DFT results

In the lab, unstrained Ag (P63/mmc) shows a volume of 17.81 Å³/atom (diffraction). According to PBE, hcp elemental silver ((0001) plane strained biaxially by +0.5%) has a volume per atom of 18 A^3/atom. Experimentally, HfO2 (P21/c) has a volume of 11.53 Å³/atom (diffraction). At the PBEsol level, HfO2 (P3221) (remark: doubtful) shows a volume per atom of 24 A^3/atom. According to PBEsol+D3, Cd3STe2 (I-4m2) has a calculated minimum direct band gap of 0.730 eV. At the r2SCAN level, the tantalum niobium nitride Ta2NbN3 (R32, No. 155) ((0001) plane strained biaxially by +3.6%) shows a total energy per atom referenced to zero strain of 64.98 meV per atom and a mean in-plane stress σ∥ (positive = tensile) of 25.26 GPa. At the PBEsol level, fluorite calcium difluoride ((111) plane strained biaxially by +2%) shows a hole eff. mass (directional harmonic avg.) of 1.947 m_e, a total energy per atom referenced to zero strain of 3.585 meV per atom and a mean in-plane stress σ∥ (positive = tensile) of 2.496 GPa. At the RPBE level, the niobium tantalum carbide NbTa2C3 (I4/mmm, No. 139) shows a volume per atom of 11 A^3/atom. At the PBE level, the scandium gallium aluminum nitride ScGa2AlN4 (P-4m2, No. 115) shows an electron band mass of 0.27 m_e. According to PET-OMAD-S (machine-learned potential), ordered CdSe0.25Te0.75 (P-4m2, No. 115) has a volume per atom of 33 A^3/atom. At the PBE level, infinite-layer CuCaO2 shows a volume per atom of 12 A^3/atom. At the LDA level, germanium (Ge) (remark: doubtful) shows a density of electronic states g(E) within roughly 0.2 eV on either side of the Fermi level of 0.017 states/eV per atom. According to PBEsol, TiHfCN (P3m1, No. 156) has a frequency of the lowest Γ-point optical mode (negative values denote imaginary frequencies) of 197.1 cm⁻¹, a phonon-limited basal-plane resistivity at 300 K of 43.85 uOhm cm, a phonon-limited resistivity along the c axis at 300 K of 22.38 uOhm cm, an electron-phonon coupling constant λ of 0.655 and an electron MFP at 300 K of 4.412 nm. According to PBE0, rutile-type magnesium dihydride (-1% [110] uniaxial strain) has a calculated minimum direct band gap of 6.502 eV. When Sn (Fd-3m) is measured, the band gap is 0.0 eV (α, 0 K). According to r2SCAN+rVV10, alpha-Sn (Fd-3m) has a calculated VBM–CBM gap of 0.0 eV. Measurements on CaO (Fm-3m) find a highest zone-centre phonon of 295 cm⁻¹ (infrared dielectric response). According to PBEsol, calcia (CaO) (remark: without LO-TO splitting) has a highest phonon wavenumber at q = 0 (without LO–TO splitting) of 275 cm⁻¹. Measurements on unstrained GaAs (zinc blende, F-43m) find an electron mobility of 0.85 m²/(V s) (298 K). Measurements on unstrained GaAs (zincblende, F-43m) find a hole mobility of 400 cm²/(V s) (300 K, pure). According to PBEsol on HSE06 bands with spin–orbit coupling, gallium(III) arsenide (GaAs) ((001) plane strained biaxially by -3%) has an electron mobility averaged over all directions at 300 K of 7340 cm2/V·s, an electron mobility at 300 K averaged over directions in the strained plane of 7531 cm2/V·s, a μe at 300 K (⊥ strained plane) of 6959 cm2/V·s, a μh (300 K, directional average) of 1077 cm2/V·s, a hole mobility at 300 K averaged over directions in the strained plane of 1266 cm2/V·s and an out-of-plane hole mobility at 300 K (normal to the strain plane) of 699.5 cm2/V·s. Measurements on CdSe (P63mc) find a shear modulus of 15.3 GPa, a Young's modulus of 42.17 GPa (polycrystal, 295 K, from pulse-echo speeds of sound), a C11 of 74.6 GPa (hexagonal, 298 K, ultrasound), a C12 of 46.1 GPa, a C13 of 39.26 GPa (single crystal, 298 K) and a C33 of 84.51 GPa (single crystal, 300 K). According to PET-OMAD-S (machine-learned potential), wurtzite cadmium(II) selenide (P63mc, No. 186) has a modulus of rigidity (Hill average) of 14.21 GPa, a polycrystalline Young's modulus (Hill) of 39.02 GPa, an elastic stiffness c11 of 70.71 GPa, an elastic stiffness c12 of 44.69 GPa, an elastic stiffness c13 of 37.23 GPa and an elastic stiffness c33 of 82.00 GPa. Experimentally, Na3Sb (P63/mmc) has a volume of 29.48 Å³/atom (diffraction). According to PBE, Na3As-type trisodium antimonide has a volume per atom of 30 A^3/atom. According to WC, AlBNP (P3m1, No. 156) (pressurized to 2 GPa) has a volume per atom of 11 A^3/atom. As measured, MgS (Fm-3m) at ambient pressure has a volume of 17.61 Å³/atom (diffraction). At the r2SCAN+D3(BJ) level, rock-salt magnesium sulphide (Fm-3m, No. 225) (pressurized to 5 GPa) shows a volume per atom of 16 A^3/atom. According to SevenNet-l3i5 (machine-learned potential), the titanium tantalum aluminum carbide TiTa3Al2C2 (P3m1, No. 156) has a volume per atom of 14 A^3/atom. In the lab, GaCl3 (C2/m) shows a volume of 29.31 Å³/atom (diffraction). At the PET-OMAD-S (machine-learned potential) level, gallium(III) chloride (GaCl3) (R-3c, No. 167) shows a volume per atom of 21 A^3/atom. Experimentally, unstrained CaCd2P2 (P-3m1) has a band gap of 1.58 eV (powder, photoluminescence). According to PBE0@PBE, CaCd2P2 (P-3m1) (+2.4% biaxial strain in the (0001) plane, other dimensions held) has a calculated VBM–CBM gap of 2.0 eV. According to PET-OMAD-S (machine-learned potential), the cadmium scandium selenide CdSc2Se4 (I-4, No. 82) has an elastic stiffness c44 of 10.50 GPa, a ν_VRH of 0.344, a polycrystalline longitudinal sound velocity of 2.764 km s⁻¹, a polycrystalline transverse sound velocity of 1.349 km s⁻¹ and a Debye temperature from elastic constants of 147.2 K. According to WC, AlB2-type magnesium diboride (remark: without LO-TO splitting) has a highest phonon wavenumber at q = 0 (without LO–TO splitting) of 684 cm⁻¹. In experiments on Cu3Pt (ordered Cu3Au type, Pm-3m) at ambient pressure, a = 3.682 Å. According to PBEsol, L12 Cu3Pt (pressurized to 3 GPa) has a unit-cell edge length a of 3.650 Å, a D_calc of 13.18 g cm⁻³, an average distance from each atom to its closest neighbor of 2.581 Å, a shortest bond length from Pt to its first coordination sphere of 2.581 Å, a longest Pt–neighbour distance in the first coordination sphere of 2.581 Å and a ΔV/V of -1.435 %. According to LDA, AlBP2 (P-4m2, No. 115) has a ΔHf of -0.3 eV atom⁻¹. According to PET-OMAD-S (machine-learned potential), B2AlP2Sb (P3m1, No. 156) has a bulk modulus K of 105 GPa. At the PBE level, the Mo-W compound MoW2 (P-3m1, No. 164) shows a volume per atom of 16 A^3/atom. According to HSE06, HfSiC2 (P3m1) has a calculated VBM–CBM gap of 1.9 eV. At the LDA level, ordered In0.5Al0.5N (R3m, No. 160) (lattice fixed to that of GaAlN2) shows an electron band mass of 0.22 m_e. Experimentally, unstrained Al (Fm-3m) has a volume of 16.41 Å³/atom (diffraction). According to PBEsol, aluminium (Al) ((111) plane strained biaxially by +0.8%) has a volume per atom of 16 A^3/atom. At the LDA level, the titanium aluminum boride Ti2AlB6 (R-3m, No. 166) shows a polycrystalline longitudinal sound velocity of 11.52 km s⁻¹, a polycrystalline transverse sound velocity of 7.369 km s⁻¹ and a Debye temperature from elastic constants of 1197 K.